Formula; Symmetry; Case; Theory; Remark; Result; measured
D022 VAl3; -; -; DFT (LDA); doubtful; DOS within ~0.2 eV of EF 0.209 states/eV per atom; -
hexagonal close-packed Lu; -; -; DFT-PBEsol; -; "DOS within ~0.2 eV of EF 1.586 states/eV per atom; mean Fermi speed 3.337 10⁵ m/s; G_VRH 35.84 GPa; E_VRH 86.94 GPa; C11 99.87 GPa; C12 29.48 GPa"; shear modulus 27.2 GPa (hcp), Young's modulus 68.6 GPa (hcp, 300 K), C11 86.23 GPa (single crystal, ultrasonic), C12 32 GPa (single crystal, ultrasonic)
nickeline (NiAs); P63/mmc, hexagonal; (0001) in-plane biaxial strain of +1%; DFT (r2SCAN); -; "DOS within ~0.2 eV of EF 0.524 states/eV per atom; strain-induced change in total energy 2.395 meV atom⁻¹; direction-averaged in-plane stress σip (positive for tension) 2.622 GPa"; -
TiPdSi; P4/nmm; -; DFT-PBEsol; -; "DOS within ~0.2 eV of EF 0.727 states/eV per atom; free-carrier plasma energy averaged over all directions 5.075 eV; basal-plane Drude plasma energy ħω_p 5.848 eV; ωp ∥ c 2.980 eV; direction-averaged ρλ 9.379 10⁻¹⁶ Ω m²; product of resistivity and electron mean free path in the ab plane 7.288 10⁻¹⁶ Ω m²"; -
CsCl-type ScAu; -; -; DFT-PBEsol; -; "DOS within ~0.2 eV of EF 0.770 states/eV per atom; mean Fermi speed 5.156 10⁵ m/s"; -
bcc Rb; -; (111) in-plane biaxial strain of +0.8%; DFT-PBE; -; "DOS within ~0.2 eV of EF 0.891 states/eV per atom; mean Fermi speed 7.326 10⁵ m/s; free-carrier plasma energy averaged over all directions 3.785 eV; basal-plane Drude plasma energy ħω_p 3.787 eV; ωp ∥ c 3.781 eV; direction-averaged ρλ 25.05 10⁻¹⁶ Ω m²"; unstrained Rb (Im-3m): plasma energy 3.65 eV (from optical plasma edge, core polarisation neglected)
MoAlN2; P3m1; -; DFT-PBEsol; -; "DOS within ~0.2 eV of EF 0.738 states/eV per atom; mean Fermi speed 2.359 10⁵ m/s; G_VRH 78.41 GPa; E_VRH 210.8 GPa; C11 304.7 GPa; C12 149.0 GPa"; -
CaAl6; Pm-3m, cubic; -; DFT-PBEsol; -; "DOS within ~0.2 eV of EF 0.220 states/eV per atom; C11 86.75 GPa; C12 10.05 GPa; C44 -13.83 GPa"; -
AgSn; P-3m1, trigonal; -; DFT (r2SCAN); -; DOS within ~0.2 eV of EF 0.426 states/eV per atom; -
Be; P63/mmc, hexagonal; -; DFT-PBEsol; -; "DOS within ~0.2 eV of EF 0.067 states/eV per atom; free-carrier plasma energy averaged over all directions 5.755 eV; basal-plane Drude plasma energy ħω_p 6.126 eV; ωp ∥ c 4.931 eV; direction-averaged ρλ 18.71 10⁻¹⁶ Ω m²; product of resistivity and electron mean free path in the ab plane 17.03 10⁻¹⁶ Ω m²"; -
Heusler ScPd2In; Fm-3m, cubic; -; SCAN; -; "DOS within ~0.2 eV of EF 0.450 states/eV per atom; mean Fermi speed 7.083 10⁵ m/s"; -
K; Im-3m; -2.4% biaxial strain in the (110) plane; PBE+D3(BJ); -; "DOS within ~0.2 eV of EF 0.721 states/eV per atom; mean Fermi speed 8.340 10⁵ m/s; free-carrier plasma energy averaged over all directions 4.320 eV; direction-averaged ρλ 20.99 10⁻¹⁶ Ω m²; strain-induced change in total energy 1.988 meV atom⁻¹; direction-averaged in-plane stress σip (positive for tension) -0.197 GPa"; unstrained K (Im-3m): plasma energy 3.9 eV